crystal  symmetry  system  lab value  functional  remark  highest zone-center phonon [cm-1]
InSc₃O₆ (indium scandium oxide)  R3̄  -  -  r²SCAN  without LO-TO splitting  641
LaNRh₂Si₂  I4/mmm  (100)-plane biaxial strain: +3%  -  HISS  without LO-TO splitting  898
Se₂SnTe₂Zn₂  P2  P = 4 GPa  -  r²SCAN  without LO-TO splitting  230
Na₂Cu₂HfTe₄ (sodium copper hafnium telluride)  C2/m  -  -  r²SCAN  without LO-TO splitting  169
FH₂Na₃  Immm  -  -  HSE06  without LO-TO splitting  853
Mg₂PtRhCu₄ intermetallic  I4/mmm  -  -  SevenNet-l3i5 (machine-learned potential)  without LO-TO splitting  319
Ga₅AlN₆ (gallium aluminum nitride)  C222  -  -  r²SCAN  without LO-TO splitting  739
Sr₂Nb₂S₇ (strontium niobium sulfide)  Cmc2₁  -  -  r²SCAN  without LO-TO splitting  475
CaLiBi intermetallic  I4/mmm  -  -  GGA-PBEsol  without LO-TO splitting  295
GeClBr  C2/m  at 4 GPa  -  r²SCAN+rVV10  without LO-TO splitting  255
WPd2Ag  P4/mmm  -0.75% biaxial strain in the (001) plane  -  EAM (force field)  without LO-TO splitting  187
AgHgLiS₄Si  I4̄  -  -  SevenNet-l3i5 (machine-learned potential)  without LO-TO splitting  492
ZrSHCl  R3m  +2.4% uniaxial strain along [1-100]  -  PET-OMat-S+D3(BJ) (machine-learned potential)  without LO-TO splitting  1347
K₂SnH₆ (potassium tin hydride)  P3̄m1  -  -  PET-OMat-S+D3(BJ) (machine-learned potential)  without LO-TO splitting  1546
NiCo2Ga3  P4/mmm  -  -  GGA-PBEsol  without LO-TO splitting  250
B11 CuTi  -  under +3% shear between [100] and [001]  -  GGA-PBEsol  without LO-TO splitting  313
Hf6PtAl2  P-62m  -  -  PET-OMAD-S (machine-learned potential)  without LO-TO splitting  301
Cl₂SSr₂  P3̄m1  -  -  rVV10  doubtful: it relaxed to a cell whose proportions differ from the given one's by over 8%; without LO-TO splitting  220
Cd₂SeTe₂Zn  I4̄m2  under +1.2% shear between [001] and [100]  -  GGA-PBEsol  without LO-TO splitting  186
CO₂  Pa3̄  P = 2 GPa  CO2 (alpha-CO2 (cubic), Pa-3): highest zone-centre phonon = 2344 cm⁻¹ (film, 65 K, infrared transmission spectroscopy)  LDA  without LO-TO splitting  2395
Pt7Au  Fm-3m  -  -  HSE06  without LO-TO splitting  198
BaWO₄ (barium tungsten oxide)  P2₁/m  -  BaWO4 (scheelite, I41/a): highest zone-centre phonon = 926 cm⁻¹ (single crystal, 300 K, Raman scattering)  GGA-PBEsol  without LO-TO splitting  880
B₃InN₄  Pm  -  -  GGA-PBEsol  without LO-TO splitting  1221
Ba₄C₂CuLiO₁₀  I4̄2m  -  -  GGA-PBEsol  without LO-TO splitting  1443